Calculated properties

Within LAK, C2 Si1 Ta1 (P3m1) (+4.5% biaxial strain in the (0001) plane) is found to have a DOS near E_F (about ±0.2 eV) of 0.413 states/eV per atom and a mean carrier speed at the Fermi energy of 3.572 10⁵ m/s. GeS2 (germanium disulphide) (Pa-3) was studied in PET-MAD-S 1.6 (machine-learned potential) (remark: doubtful: it includes the strain energy of another functional's geometry), where its energy per atom referenced to the I-42d structure equals 424.9 meV/atom. Within LAK, RhB (P63/mmc) is found to have a volume of 10 Å^3/atom. Within DFT-PBE, GeBiSbS4 (I-4m2) is found to have a volume of 25 Å^3/atom. Na5 Rb1 S6 (Amm2) (-1.5% biaxial strain in the (010) plane) was studied in WC, where its volume equals 24 Å^3/atom. Within rSCAN, Cu2 Fe1 Ge1 Te4 (I-42m) (at 4 GPa) is found to have a DOS near E_F (about ±0.2 eV) of 0.209 states/eV per atom, a spin polarisation near the Fermi level of -14.04 % and a highest spin moment of any atom of 3.058 μ_B. cubic perovskite barium zirconium oxide (+1.6% biaxial strain in the (110) plane) was studied in DFT-PBE (remark: without LO-TO splitting), where its highest phonon wavenumber at q = 0 (without LO–TO splitting) equals 469 cm⁻¹. In experiments on unstrained BaZrO3 (cubic perovskite, Pm-3m), the highest zone-centre phonon is 516 cm⁻¹ (single crystal, infrared reflectivity with Kramers-Kronig analysis). Within DFT (LDA), Cr1 O1 Pd1 Se1 (Pm) (+3% uniaxial strain along [100], other dimensions held) is found to have an average distance from each atom to its closest neighbor of 2.068 Å, a shortest O nearest-neighbour distance of 1.941 Å and a longest O–neighbour distance in the first coordination sphere of 2.042 Å. Within GLLB-SC, hexagonal boron nitride (-1% biaxial strain in the (0001) plane) (remark: doubtful) is found to have a harmonic mean of the directional hole effective masses of 1.411 mₑ. Within HSE03, cubic tricesium antimonide (+2.4% biaxial strain in the (110) plane) is found to have a calculated energy band gap of 0.9 eV. Experiment gives unstrained Cs3Sb (DO3, Fm-3m) a band gap of 1.6 eV. Within revPBE, HfS2 (Fm-3m) (remark: doubtful: it includes the strain energy of another functional's geometry) is found to have an energy per atom referenced to the P42/nmc structure of 78.48 meV/atom. CaTmCo7 (R-3m) was studied in DFT-PBE, where its heat of formation equals -0.1 eV atom⁻¹. Within DFT-PBE, Co (cobalt metal) (Im-3m) is found to have a DOS near E_F (about ±0.2 eV) of 1.436 states/eV per atom, a mean carrier speed at the Fermi energy of 3.332 10⁵ m/s, a spin polarisation near the Fermi level of -79.70 % and a highest spin moment of any atom of 1.809 μ_B. Experiment gives Co (Im-3m) an ordered moment of 1.7 μB (film, for Co). M'-yttrium orthotantalate (P2/c) (+2% uniaxial strain along [001]) was studied in PET-OMAD-S (machine-learned potential), where its volume equals 12 Å^3/atom. Experimentally, unstrained YTaO4 (P2/c) has a volume of 12.25 Å³/atom (diffraction). Within DFT-r2SCAN, InGa2AlO6 (Cm) (+2% uniaxial strain along [010]) (remark: doubtful: it includes the strain energy of another functional's geometry) is found to have an E_strain of 4.138 meV/atom. Y2InGaO6 (P-6m2) (+3% biaxial strain in the (0001) plane, other dimensions held) was studied in PET-OMAD-S (machine-learned potential), where its E_strain equals 24.37 meV/atom and its avg. in-plane stress (+ = tension) equals 9.159 GPa. Au1 Bi2 Cu5 Sn4 (Cm) was studied in DFT-r2SCAN, where its volume equals 20 Å^3/atom. Al2 Ni1 Zn1 Zr2 (C2/m) (-1% biaxial strain in the (001) plane) was studied in DFT-PBE, where its volume equals 17 Å^3/atom. Within DFT-PBEsol, Pb3ZrTi2O9 (Pm) (remark: doubtful) is found to have an electron effective mass of 0.96 mₑ. PbSi5C6 (P3m1) (+0.8% biaxial strain in the (10-10) plane) was studied in DFT-PBEsol (remark: doubtful: the gap is so narrow that the bands may be crossed or inverted), where its calculated lowest direct bandgap equals 0.858 eV. Within DFT (LDA), hexagonal HgO (P3121) is found to have a volume of 14 Å^3/atom. In the lab, HgO (Imm2) shows a volume of 16.13 Å³/atom (diffraction). Mo3 O12 W1 (Pm) (+1.5% biaxial strain in the (001) plane) was studied in DFT (LDA), where its electron effective mass equals 1.12 mₑ. Within MACE-MPA-0 (machine-learned potential), Ba2 O9 Ru3 Sr1 (P4/mmm) is found to have a heat of formation of -1.9 eV atom⁻¹. Within DFT (LDA), SiSSe (P3m1) is found to have a heat of formation of -0.5 eV atom⁻¹. Within r2SCAN+rVV10, B1 N2 Sb1 (Pmma) is found to have a DOS near E_F (about ±0.2 eV) of 0.415 states/eV per atom. InBSeF4 (F-43m) was studied in DFT-PBE, where its a-axis length equals 7.401 Å, its crystal density equals 4.598 g cm⁻³ and its average distance from each atom to its closest neighbor equals 1.891 Å. HfNbO4 (R-3m) was studied in AM05, where its DOS near E_F (about ±0.2 eV) equals 0.996 states/eV per atom. Al1 In2 N3 (Cmc21) (-1.6% biaxial strain in the (100) plane) was studied in DFT-PBE, where its longest In–neighbour distance in the first coordination sphere equals 2.182 Å and its strain component in the direction normal to (100) equals 1.271 %. B1 C2 N1 (P2221) (-2.4% biaxial strain in the (010) plane) was studied in DFT-r2SCAN, where its calculated energy band gap equals 2.5 eV. Experimentally, unstrained B1 C2 N1 (phase not stated) has a band gap of 2.0 eV. Within PBE+D3(BJ), ZrCl4 (P2/c) (+3.6% shear strain between [001] and [010]) is found to have an average distance from each atom to its closest neighbor of 2.392 Å, a shortest Cl nearest-neighbour distance of 2.322 Å and a longest Cl–neighbour distance in the first coordination sphere of 2.686 Å. Hf1 Nb2 O8 V1 (Cmmm) (-0.8% uniaxial strain along [001]) was studied in DFT-r2SCAN (remark: doubtful: the average over energy may be far from the value at the Fermi level itself, and can even change the other way), where its DOS near E_F (about ±0.4 eV) equals 0.195 states/eV per atom. Cd1 Cu2 O4 Sn1 (C2/m) was studied in MACE-MPA-0+D3(BJ) (machine-learned potential), where its polycrystalline shear modulus in the Voigt-Reuss-Hill approximation equals 29.49 GPa and its Hill Young's modulus E_H equals 80.56 GPa.